Comparing methods with experiment: volume

K3Ag2F7 (Ccce). In the lab it is 17.08 Å³/atom (293 K, diffraction). Calculations give 16.86 Å³/atom with r2SCAN meta-GGA.

C4H4Br2O2 (Pbca). In the lab it is 13.82 Å³/atom (298 K, diffraction). Calculations give 12.77 Å³/atom with r2SCAN+rVV10.

NaCdAsO4 (Pnma). In the lab it is 13.66 Å³/atom (293 K, diffraction). Calculations give 13.69 Å³/atom with r2SCAN meta-GGA, 14.33 Å³/atom with DFT (PBE) and 14.44 Å³/atom with SevenNet-0 (machine-learned potential).

CaCO3 (Ama2). In the lab it is 12.22 Å³/atom (diffraction). Calculations give 12.5 Å³/atom with PBE0, 12.25 Å³/atom with r2SCAN meta-GGA, 12.84 Å³/atom with PET-OMat-S (machine-learned potential), 11.35 Å³/atom with DFT-LDA, 12.81 Å³/atom with DFT (PBE), 12.85 Å³/atom with MACE-MPA-0 (machine-learned potential), 12.23 Å³/atom with DFT (PBEsol) and 12.52 Å³/atom with HSE06 hybrid DFT.

Co2FeGa (Fm-3m). Measurements give 11.80 Å³/atom (diffraction). Calculations give 11.15 Å³/atom with SCAN+rVV10, 11.78 Å³/atom with BEEF-vdW, 10.8 Å³/atom with DFT-LDA, 11.79 Å³/atom with PBE0, 11.69 Å³/atom with DFT (PBE), 12.12 Å³/atom with LAK, 12.11 Å³/atom with HSE06 hybrid DFT and 11.4 Å³/atom with r2SCAN meta-GGA.

CaGeO3 (P-1). In the lab it is 14.31 Å³/atom (diffraction). Calculations give 13.68 Å³/atom with HSE06 hybrid DFT and 13.49 Å³/atom with r2SCAN meta-GGA.

C6H12N2O7P2 (P-1). Measurements give 9.36 Å³/atom (293 K, diffraction). Calculations give 9.02 Å³/atom with r2SCAN+rVV10.

BeAl2O4 (Pnma). Experiment gives 8.14 Å³/atom (diffraction), 8.16 Å³/atom (diffraction), 8.12 Å³/atom (298 K, diffraction) and 8.14 Å³/atom (diffraction). Calculations give 8.45 Å³/atom with rVV10, 8.386 Å³/atom with MACE-MPA-0 (machine-learned potential), 7.95 Å³/atom with DFT-LDA, 8.1 Å³/atom with PBE0, 8.13 Å³/atom with r2SCAN meta-GGA, 8.21 Å³/atom with AM05, 8.18 Å³/atom with DFT (PBEsol) and 8.29 Å³/atom with PBEsol, at 300 K with vibrations, on the crystal relaxed again in that.